Computed values

formula, space group, system, theory, remark, calculated band-gap energy [eV], observed
mercury(II) telluride (HgTe), "P4_2/mnm, No. 136", "(001) in-plane biaxial strain of +1.5%, no out-of-plane cell relaxation", HSE06, -, 0.00, "unstrained HgTe (zincblende, F-43m): band gap = 0.0 eV (298 K, zero-gap, direct)"
strontium zincate (SrZnO2), "Pnma, No. 62", -, HSE06, -, 3.86, "SrZnO2 (Pnma): band gap = 3.95 eV (nanostructure, optical absorption edge)"
CsCl-type CoSi, Pm-3m, -1.5% biaxial strain in the (001) plane, r²SCAN+SOC, -, 0.00, -
IrPdGe4, "P4/mmm, No. 123", -, PBEsol+DMFT, -, 0.00, -
TlInCd2F4Cl2, "I4mm, No. 107", at 2 gigapascals, HSE06, -, 2.50, -
cubic CdO2, Pa-3, -1.2% biaxial strain in the (110) plane, r²SCANh+SOC, -, 2.82, -
GaAl2Sb3, "I-4m2, No. 119", at 1 gigapascals, evGW@r²SCAN, "doubtful: the pseudopotential, basis or grid may have caused an error", 1.56, -
Li2InBr3, "P-4m2, No. 115", at 4 gigapascals, DD-r²SCANH, -, 4.36, -
CsLaTe2, "R3m, No. 160", -, HSE06, -, 2.36, -
Al5P2As2Sb, "I-4m2, No. 119", -, r2SCAN, -, 1.26, -
Ga4PAsSb2, "R3m, No. 160", at 1.5 gigapascals, PBEsol, -, 0.00, -
Ti6MoWGe4, C2/m, -, r²SCAN+SOC, -, 0.00, -
InGaAl3N5, "R3m, No. 160", +3% biaxial strain parallel to (0001), CAM-B3LYP, "doubtful: the k-mesh, or the interpolation on it, may be too coarse", 6.26, -
InAl2N3, P-3m1, +1.6% uniaxial strain along [11-20], HSE06, -, 3.66, -
Sn2Sb2Se5, "Cm, No. 8", -, HSE06, -, 0.00, -
ZnGePSb, "Cc, No. 9", -, CAM-B3LYP, -, 3.53, -